DFT results

We ran DFT-HSE06 on ZrGd2O5 [C2/c, monoclinic] and found that its theoretical band gap is 4.72 eV. We ran DFT-r2SCAN on Co4U3Ge7 [I4/mmm, tetragonal] and found that its theoretical band gap is 0.00 eV. We ran r2SCAN+D4 on HoTeI [Pmmn, orthorhombic] (remark: 4f levels left out) and found that its theoretical band gap is 1.72 eV. We ran DFT-HSE06 on Ga8Gd7LaO24 [Cm, monoclinic] and found that its theoretical band gap is 5.61 eV. When AlWCl8 [Cmcm] is calculated with DFT-r2SCAN, the theoretical band gap is 0.52 eV. We ran DFT-HSE06 on LaBi3Te6 [P21/m] and found that its theoretical band gap is 1.13 eV. When SnIn2ZnO6 [R3, rhombohedral] is calculated with DFT-HSE06, the theoretical band gap is 2.97 eV. When Gd3ScO6 [Cmc21] is calculated with DFT-HSE06, the theoretical band gap is 5.23 eV. We ran HSEsol on SnNd8Ag7Cs16Br48 [Fm-3m, cubic] (remark: 4f levels left out) and found that its theoretical band gap is 0.00 eV. We ran DFT-HSE06 on V15PaSr24O64 [R3m, rhombohedral] and found that its theoretical band gap is 4.02 eV. When Cu6ThSi2 [P4/mmm, tetragonal] is calculated with DFT-HSE06, the theoretical band gap is 0.00 eV. When KSbSe2 [P-1] is calculated with r2SCAN+rVV10, the theoretical band gap is 1.63 eV. When layered perovskite TiLaLiO4 is calculated with DFT-HSE06, the theoretical band gap is 4.05 eV. When Cs3GaO3 [P21/c] is calculated with an optimally tuned hybrid with spin-orbit coupling, the theoretical band gap is 5.04 eV. When Ca4LaO10B3 [Cm, monoclinic] is calculated with DFT-HSE06, the theoretical band gap is 6.06 eV. We ran r2SCAN+rVV10 on TiSi2O6 [C2/c, monoclinic] and found that its theoretical band gap is 3.88 eV. When AlBi8Y7Ca8Se32 [Cm, monoclinic] is calculated with HSEsol, the theoretical band gap is 1.54 eV. When SrBa2SeO6 [Fm-3m, cubic] is calculated with DD-r2SCANH with spin-orbit coupling, the theoretical band gap is 5.83 eV. We ran DFT-HSE06 on ordered HgI1.75Br0.25 [P-1, triclinic] and found that its theoretical band gap is 2.05 eV. When Ca2BaO3 [P-3m1, trigonal] is calculated with an optimally tuned hybrid with spin-orbit coupling, the theoretical band gap is 4.77 eV. We ran DFT-HSE06 on CrHo3O6 [R-3, rhombohedral] (remark: 4f levels left out) and found that its theoretical band gap is 4.87 eV. When MgCd4O5 [P3m1] is calculated with DD-RSH-CAM with spin-orbit coupling, the theoretical band gap is 1.64 eV. We ran DFT-HSE06 on MgZrN2 [P3m1] and found that its theoretical band gap is 3.30 eV. We ran r2SCAN+U on Nb4RhCu8Y3Sr8O32 [P1, triclinic] and found that its theoretical band gap is 0.93 eV. When W3Lu2O12 [Pbcn, orthorhombic] is calculated with DFT-HSE06, the theoretical band gap is 6.23 eV. When Al4Ag4La3 [Immm, orthorhombic] is calculated with DFT-r2SCAN, the theoretical band gap is 0.00 eV. Experiment gives AgAlGeSe4 (phase not stated) an optical gap of 2.02 eV (298 K). We ran DD-RSH-CAM with spin-orbit coupling on AgAlGeSe4 [I-4] and found that its theoretical band gap is 1.77 eV. We ran DD-r2SCANH with spin-orbit coupling on CdSiN2 [Pna2_1, orthorhombic] and found that its theoretical band gap is 3.33 eV. We ran HSEsol on HgBaGeTe4 [Ama2, orthorhombic] and found that its theoretical band gap is 1.03 eV. When Hg3SbO7B [Pna2_1, orthorhombic] is calculated with DD-r2SCANH with spin-orbit coupling, the theoretical band gap is 2.48 eV. As measured, RbI (Fm-3m) has a band gap of 6.3 eV (rock salt, mostly low-temperature values). When rocksalt RbI is calculated with DFT-r2SCAN, the theoretical band gap is 4.45 eV. Experiment gives Ga2MnS4 (I-4) a band gap of 3.75 eV (single crystal, along c, spectroscopic ellipsometry). We ran DFT-HSE06 on defect chalcopyrite Ga2MnS4 and found that its theoretical band gap is 3.52 eV.